When C14H14Cl2N2O4Pt (C2/c) (at 4.5 GPa) is calculated with DD-r2SCANH, the theoretical smallest valence-to-conduction band gap at the same k-point is 4.684 eV.
We ran DD-PBE0 on Ba1 O6 Sr1 V1 Y1 (I-4) and found that its theoretical smallest valence-to-conduction band gap at the same k-point is 3.028 eV.
When Cl6 Hf1 Ru1 (P-31m) is calculated with B1WC, the theoretical smallest valence-to-conduction band gap at the same k-point is 3.153 eV.
We ran r2SCANh on ordered In0.8Al0.2P0.6As0.4 (I-4m2) (in the unit cell of In4AlP3Sb2) and found that its theoretical smallest valence-to-conduction band gap at the same k-point is 0.884 eV.
We ran GGA-PBEsol on B2 Ge1 Mg1 O6 (R-3) (sheared by +3% between the [1-100] and [0001] axes) and found that its theoretical smallest valence-to-conduction band gap at the same k-point is 4.588 eV.
We ran GW (G0W0@HSE06) on Ba1 Bi1 Li1 (P63/mmc) (sheared by +1.8% between the [0001] and [1-100] axes) and found that its theoretical smallest valence-to-conduction band gap at the same k-point is 1.373 eV.
When C2H4Sb4 (Cc) (at 1.5 GPa) is calculated with HLE17, the theoretical smallest valence-to-conduction band gap at the same k-point is 1.089 eV.
We ran GGA-PBEsol on Br6 Ni1 Sr1 (R-3) and found that its theoretical smallest valence-to-conduction band gap at the same k-point is 0.494 eV.
When orthorhombic InVO4 is calculated with HSE, the theoretical smallest valence-to-conduction band gap at the same k-point is 4.839 eV.
When In2ZrCl6 (P-31m) (at 6 GPa) is calculated with r2SCAN+rVV10, the theoretical smallest valence-to-conduction band gap at the same k-point is 1.368 eV.
We ran HSE on ordered Mg0.25Zn0.75O (Pmc21) (sheared by +1.5% between the [010] and [001] axes) and found that its theoretical smallest valence-to-conduction band gap at the same k-point is 3.019 eV. Measurements on Mg0.25Zn0.75O (alloy, wurtzite, P63mc) find a band gap of 3.8 eV (film, 300 K, optical absorption).
We ran r²SCAN on Ba2 Bi1 O9 Sc1 Sn2 (Cmmm) and found that its theoretical smallest valence-to-conduction band gap at the same k-point is 2.781 eV.